{"compound": "CoFe2 intermetallic", "space_group": "Cmmm", "method": "PET-OMat-S (machine-learned potential)", "volume [Å³/atom]": 11}
{"compound": "GaAl2AsSb2", "space_group": "P3m1", "method": "PBE", "volume [Å³/atom]": 28}
{"compound": "ordered Sn0.25Ge0.25Si0.5O2", "space_group": "C2", "method": "r2SCAN", "volume [Å³/atom]": 15}
{"compound": "Hf2TaS2Se4", "space_group": "Cm", "method": "PBE+D3(BJ)", "volume [Å³/atom]": 22}
{"compound": "ordered Ta0.5Nb0.5TiO4", "space_group": "Pmmm", "method": "r2SCAN", "volume [Å³/atom]": 11}
{"compound": "ordered SnS0.5Se1.5", "space_group": "C2/m", "method": "PET-MAD-S 1.6+D3(BJ) (machine-learned potential)", "volume [Å³/atom]": 25}
{"compound": "Ga2AsBi", "space_group": "R3m", "method": "LDA", "volume [Å³/atom]": 26}
{"compound": "MgCdZn4O6 (magnesium cadmium zinc oxide)", "space_group": "P3", "method": "MACE-MPA-0 (machine-learned potential)", "volume [Å³/atom]": 13}
{"compound": "CaF2", "space_group": "Fm-3m", "method": "r2SCAN", "volume [Å³/atom]": 13, "experiment": "volume = 13.59 Å³/atom (diffraction)"}
{"compound": "B1 ScN", "method": "PBEsol", "volume [Å³/atom]": 11, "experiment": "volume = 11.39 Å³/atom (diffraction)"}
{"compound": "ordered Cd0.5Mg0.5Al2O4", "space_group": "F-43m", "method": "PBEsol", "volume [Å³/atom]": 10}
{"compound": "cubic SiP2", "method": "PBEsol", "volume [Å³/atom]": 15, "experiment": "volume = 15.28 Å³/atom (diffraction)"}
{"compound": "W3Re", "space_group": "Immm", "method": "PBEsol", "volume [Å³/atom]": 15}
{"compound": "HfZr2NbN4 (hafnium zirconium niobium nitride)", "space_group": "P-6m2", "method": "PBEsol", "volume [Å³/atom]": 11}
{"compound": "ordered Nb0.75Ta0.25Al2", "space_group": "Cm", "method": "PET-OMAD-S (machine-learned potential)", "volume [Å³/atom]": 16}
{"compound": "GeSiCSn", "space_group": "R3m", "method": "PBEsol", "volume [Å³/atom]": 18}
{"compound": "ordered Hf0.5Ti0.5O2", "space_group": "Pmc21", "method": "MACE-MPA-0+D3(BJ) (machine-learned potential)", "volume [Å³/atom]": 19}
{"compound": "W5Mo intermetallic", "space_group": "Cmmm", "method": "PBEsol", "volume [Å³/atom]": 16}
{"compound": "Hf2Zr3C2N3", "space_group": "Immm", "method": "PBEsol", "volume [Å³/atom]": 12}
{"compound": "GaAlNP", "space_group": "P3m1", "method": "PBEsol", "volume [Å³/atom]": 15}
{"compound": "ordered Zr0.5Ti0.5Si2", "space_group": "Amm2", "method": "PBEsol", "volume [Å³/atom]": 15}
{"compound": "FeTaO4", "space_group": "Cmcm", "method": "PET-OMat-S (machine-learned potential)", "volume [Å³/atom]": 13}
{"compound": "ordered Hf0.5Zr0.5SiS", "space_group": "Imma", "method": "PET-OMat-S+D3(BJ) (machine-learned potential)", "volume [Å³/atom]": 16}
{"compound": "Ag3Cd", "space_group": "P63/mmc", "method": "SevenNet-0 (machine-learned potential)", "volume [Å³/atom]": 19}